Task: estimate the DFT (PBEsol) result for cubic Ca2Si(111) (8.3 Å thick) (remark: doubtful: it includes the strain energy of another functional's geometry).
Answer: surface energy 0.56 J/m²

Task: estimate the DFT (PBEsol) result for AlCo(001) (space group C2/m, no. 12) (15.5 Å thick).
Answer: surface energy 2.18 J/m²

Measurements on MgGeN2 (Pna21) find a band gap of 4.28 eV (film, optical transmittance).
Task: estimate the HSE06@PBE result for MgGeN2 (space group P3m1).
Answer: theoretical maximum bandgap in the neighbourhood of the Fermi energy 1.478 eV and theoretical HOMO-LUMO gap 1.478 eV

Task: estimate the rSCAN result for rutile GeO2(100) (space group P4_2/mnm, no. 136) (13.3 Å thick) (remark: doubtful: it includes the strain energy of another functional's geometry).
Answer: surface energy 1.24 J/m²

Q: What does PET-OMat-S+D3(BJ) (machine-learned potential) give for BiSb3Se3Te3 (space group Cm, no. 8)?
A: The incompressibility is 31 GPa.

Q: What does DFT (PBE) give for a neutral N vacancy (V_N) (site 4 of 8) in ordered Ge2.5Sn0.5N4 (space group Pm, no. 6) (periodic cell with 28 atoms) (remark: doubtful)?
A: The theoretical maximum bandgap in the neighbourhood of the Fermi energy is 0.496 eV.

Q: What does DFT (PBE) give for the neutral Ba self-interstitial (Ba_i) in BaO9Si3Ti (space group P-6c2, no. 188) (periodic cell with 28 atoms)?
A: The largest displacement of a host atom is 0.127 angstrom.

Task: estimate the PBE+D3(BJ) result for Cl substituting for Se in Pt3S2Se4 (space group C2/m) (1 in 12).
Answer: unit-cell edge length a 6.405 angstrom, length of lattice vector b 11.09 angstrom, unit-cell edge length c 4.894 angstrom, doped-site bond distance d_avg, averaged over the 3 nearest neighbours 2.605 angstrom and relative change in volume per atom 0.346 %